Calculations on NaMgNbO₄ in C2, #5 with r2SCAN yield a theoretical lowest direct bandgap of 4.24 eV. Calculations on iron monosulfide in I4̄m2, #119 (double counting: following, kelvin: 600) with PBEsol+DMFT at 600 K, paramagnetic yield a theoretical energy gap of the paramagnetic state from dynamical mean-field theory of 1.4 eV, a DMFT long-time local moment along one axis in the paramagnetic state, maximum over sites of 3.7 Bohr magnetons and a maximum DMFT instantaneous local moment √⟨m_z²⟩ of 3.75 Bohr magnetons. Measurements on FeS (hexagonal troilite, P-62c) find a band gap of 0.04 eV. With r2SCAN, we obtain for CuBe2AlSe4 in I-4 a formation energy per atom of -0.83 eV atom⁻¹. Calculations on NiCrO3 in R3c with r²SCAN+rVV10 yield a formation energy per atom of -1.82 eV atom⁻¹. With r2SCAN, we obtain for Yb₃InF in Pm3̄m, #221 a modulus of rigidity (G) of 34 GPa and an E of 82 GPa. Calculations on MnCr₂O₆ in P4₂/mnm, #136 with r²SCAN+rVV10 yield a magnetic moment per atom of 0.78 μ_B/atom. With HSE06, we obtain for Cu₃TaSeS₃ in R3m, #160 a volume of 22.2 Å³/atom. With r²SCANh, we obtain for pyrochlore Y2Ti2O7 in Fd-3m a theoretical lowest direct bandgap of 4.22 eV, a theoretical electronic band gap Eg with SOC included of 4.21 eV, a calculated density of 5.01 g/cm^3 and a formation energy ΔEcp relative to the most competing phases of 5 meV atom⁻¹. In experiments on it, the density is 5030 kg/m³.